When MnCoNi2 (Pmmm) is calculated with DFT (PBEsol), the lattice constant a is 2.461 Å, the lattice constant b is 3.505 Å, the lattice constant c is 4.940 Å, the density is 9.012 g/cm³, the mean distance to the nearest neighbour is 2.440 Å and the shortest distance from Co to its first shell of neighbours is 2.459 Å.
We ran r2SCAN meta-GGA on LiZrNbAg (Pmm2) (-1% biaxial strain in the (100) plane) and found that its density of states within about 0.2 eV of the Fermi level is 0.831 states/eV per atom and its mean in-plane stress, positive in tension is -1.450 GPa.
We ran MACE-MPA-0 (machine-learned potential) on cristobalite-type BAsO4 and found that its elastic constant C44 is 48.57 GPa, its Poisson's ratio (Hill average) is 0.159, its longitudinal speed of sound in a polycrystal is 5.491 km/s, its transverse speed of sound in a polycrystal is 3.497 km/s and its elastic Debye temperature is 495.4 K.
We ran MACE-MPA-0 (machine-learned potential) on Pb2TiReO6 (Fm-3m) and found that its bulk modulus is 167 GPa.
When SiO2 (P4_2/mnm) (at the lattice parameters of GeO2) is calculated with HSEsol, the theoretical band gap is 4.06 eV. Experimentally, unstrained SiO2 (phase not stated) has a band gap of 9.0 eV (300 K).
We ran DFT (PBEsol) on Ta3VN4O4 (Cm) (remark: doubtful) and found that its hole mass (harmonic mean over directions) is 1.446 m_e.
When Cu5Co3 (P-6m2) is calculated with DFT (PBEsol), the net magnetic moment is 0.60 μB per atom.
We ran MACE-MPA-0 (machine-learned potential) on Ge3ZrSn2O9 (Cmmm) and found that its volume is 14.1 Å³ per atom.
We ran DFT (PBE) on MnFe4Pd2Ni3 (P4mm) and found that its volume is 12.6 Å³ per atom.
We ran r2SCAN meta-GGA on AuTe2I (Pmma) (-0.8% strain applied along the [010] axis) and found that its energy relative to the unstrained cell is 0.469 meV/atom and its uniaxial stress, positive in tension is -0.612 GPa.
When GaAlNAs (P3m1) (+2% equibiaxial strain in (0001), other strain components zero) is calculated with DFT (PBE), the mean distance to the nearest neighbour is 2.119 Å, the shortest distance from As to its first shell of neighbours is 2.376 Å and the longest distance from As to its first shell of neighbours is 2.541 Å.
We ran DFT (PBE) on Li2GaAlO4 (C2/m) (+3% equibiaxial strain in (001)) and found that its energy relative to the unstrained cell is 10.41 meV/atom and its mean in-plane stress, positive in tension is 6.136 GPa.
We ran DFT (PBEsol) on gamma-Ni and found that its volume is 10.4 Å³ per atom. In the lab, Ni (Fm-3m) shows a volume of 10.94 Å³/atom (diffraction).
We ran MACE-MPA-0 (machine-learned potential) on NaLiNb2O6 (R3) (sheared by +1.5% between the [0001] and [1-100] axes) and found that its energy relative to the unstrained cell is 0.254 meV/atom and its shear stress is 0.454 GPa.
When rhombohedral BaTiO3 (-1.5% equibiaxial strain in (0001)) is calculated with DFT (PBEsol), the mean electron effective mass is 0.81 electron masses. In experiments on BaTiO3 (P4mm), the electron mass is 6.5 m_e (n-type).
We ran BLYP on NiCoSi4 (P4/mmm) and found that its density of states within about 0.2 eV of the Fermi level is 0.185 states/eV per atom.